Computed values

We ran HSE on Zn<sub>3</sub>STe<sub>2</sub> (No. 1) and found that its calculated energy band gap is 1.38 eV.
We ran HSE on TiPt<sub>3</sub>Cu<sub>2</sub> (No. 65) and found that its bulk modulus B is 212 GPa.
When chalcopyrite copper aluminum ditelluride (under uniaxial strain of -2.25% in the [001] direction, other dimensions fixed) is calculated with r²SCAN, the calculated min. direct gap is 1.638 eV. In the lab, unstrained CuAlTe2 (chalcopyrite, I-42d) shows a band gap of 2.06 eV (300 K).
When Cu2CoHfSe4 (I-42m) is calculated with r²SCAN, the ΔH<sub>f</sub> is -0.62 eV atom⁻¹.
When Cu<sub>2</sub>ZnGeSTe<sub>3</sub> (No. 38) (at 1.5 gigapascals) is calculated with GGA-PBEsol, the cell volume per atom is 23.8 A^3/atom.
We ran HSE06+D3 on LiH<sub>3</sub>N<sub>3</sub>C<sub>3</sub>Se<sub>3</sub>Cl (No. 160) (at 2 gigapascals) and found that its calculated min. direct gap is 2.231 eV.
We ran HSE06+D3(BJ) on C<sub>8</sub>H<sub>7</sub>Cl<sub>4</sub>N<sub>2</sub>O<sub>2</sub> (No. 11) and found that its cell volume per atom is 11.9 A^3/atom. Measurements on it find a volume of 11.99 Å³/atom (100 K, diffraction).
We ran BEEF-vdW on LaCo2Ga (P63/mmc) and found that its cell volume per atom is 18.9 A^3/atom.
We ran MACE-MPA-0 (machine-learned potential) on Rb2CuNiCl6 (P-3m1) (-1% biaxial strain in the (0001) plane) and found that its cell volume per atom is 25.9 A^3/atom.
When Ti<sub>8</sub>Cr (No. 139) is calculated with HSE, the cell volume per atom is 16.7 A^3/atom.
When La<sub>2</sub>Co<sub>2</sub>O<sub>5</sub> (No. 55) is calculated with r²SCAN, the net magnetization is 0.52 Bohr magnetons per atom.
We ran r²SCAN on Li<sub>2</sub>SiWO<sub>6</sub> (No. 148) (R-3 configuration, 100% heteroatomic pairs) and found that its ΔH<sub>f</sub> is -2.47 eV atom⁻¹.
We ran HSE06+D3 on silicon tetrachloride (No. 15) and found that its onset energy of strong light absorption (abs. coeff. 10/μm) is 7.910 eV, its R(589 nm) is 5.256 %, its n at 589 nm is 1.595, its optical extinction coefficient at a wavelength of 589 nm is 0.000, its n at 193 nm is 1.799 and its optical extinction coefficient at a wavelength of 193 nm is 0.000.
When TaMoN (No. 129) is calculated with rSCAN, the mean density of states in a window of roughly ±0.2 eV centred on E<sub>F</sub> is 0.257 states/eV per atom.
We ran GGA-PBEsol on CrNi2Al3 (P4/mmm) (-1% biaxial strain in the (001) plane) (remark: not the ground state) and found that its cell volume per atom is 12.2 A^3/atom.
We ran HSE on AlCuF<sub>6</sub> (No. 148) and found that its net magnetization is 0.25 Bohr magnetons per atom.
We ran LAK on Sr<sub>2</sub>NiCuP<sub>2</sub> (No. 187) (remark: doubtful: it includes the strain energy of another functional's geometry) and found that its ΔH<sub>f</sub> is -0.88 eV atom⁻¹.
We ran OFR2 on ScV<sub>2</sub>B<sub>6</sub> (No. 191) (P6/mmm configuration, 42% heteroatomic pairs) and found that its calculated energy band gap is 0.00 eV.
We ran GGA-PBEsol on lithium orthoantimonate (No. 139) and found that its cell volume per atom is 9.2 A^3/atom. Experimentally, Li3SbO4 (P2/c) has a volume of 9.49 Å³/atom (293 K, diffraction).
We ran r²SCAN+rVV10 on WSbBi (No. 139) (under uniaxial strain of -0.8% in the [001] direction) and found that its cell parameter a is 3.245 Å, its unit-cell parameter c is 29.09 Å, its volumetric mass density is 11.16 g/cm3, its mean nearest-neighbour (NN) spacing is 2.876 Å, its shortest Sb–neighbor distance in the first coordination shell is 2.937 Å and its first-shell Sb bond distance (max.) is 3.245 Å.
When germanium diiodide (No. 186) is calculated with rev-vdW-DF2, the cell volume per atom is 35.7 A^3/atom. Experiment gives GeI2 (P-6m2) a volume of 32.94 Å³/atom (diffraction).
When Mn<sub>3</sub>FeCo<sub>2</sub>Ni<sub>6</sub> (No. 25) (biaxially strained by +2% in the (001) plane, cell otherwise fixed) is calculated with r²SCAN (remark: doubtful: it relaxed to a cell whose proportions differ from the given one's by over 8%), the net magnetization is 1.84 Bohr magnetons per atom.
We ran HSE on t-lanthanum vanadate (under uniaxial strain of +2% in the [100] direction) and found that its calculated energy band gap is 4.55 eV. When unstrained LaVO4 (monoclinic monazite, P21/c) is measured, the band gap is 3.5 eV (powder).
We ran GGA-PBEsol on Fr<sub>2</sub>Pt<sub>2</sub>Br<sub>3</sub>Cl<sub>3</sub> (No. 166) and found that its cell volume per atom is 26.6 A^3/atom.
When W<sub>2</sub>RuPt (No. 123) (lattice parameters set to W<sub>2</sub>RuNi values) is calculated with r²SCAN (remark: doubtful), the mean density of states in a window of roughly ±0.2 eV centred on E<sub>F</sub> is 0.403 states/eV per atom.
We ran HSE on Al<sub>8</sub>N<sub>2</sub>P<sub>4</sub>SbAs (No. 38) and found that its calculated energy band gap is 0.00 eV.
We ran r²SCAN on InB2N2P (P3m1) and found that its ΔH<sub>f</sub> is -0.06 eV atom⁻¹.
We ran r²SCAN on ScGeNO<sub>2</sub> (No. 74) (lattice parameters set to ScTiNO<sub>2</sub> values) and found that its calculated min. direct gap is 1.083 eV.
When Pt2Ni3AgAl6 (Amm2) is calculated with DFT-LDA, the mean density of states in a window of roughly ±0.4 eV centred on E<sub>F</sub> is 0.333 states/eV per atom.
When Ca<sub>3</sub>Cu<sub>2</sub>O<sub>5</sub> (No. 71) ((010)-plane biaxial strain: -1%) is calculated with r²SCAN, the cell volume per atom is 12.0 A^3/atom.
We ran optB88-vdW on HfCrIr<sub>2</sub> (No. 10) and found that its mean density of states in a window of roughly ±0.2 eV centred on E<sub>F</sub> is 0.794 states/eV per atom.
When CsFeI<sub>3</sub> (No. 194) (NM calculation) is calculated with r²SCAN (remark: doubtful: two programs disagree under PBEsol), the energy difference E − E(FM start) is 1354 meV per Fe atom.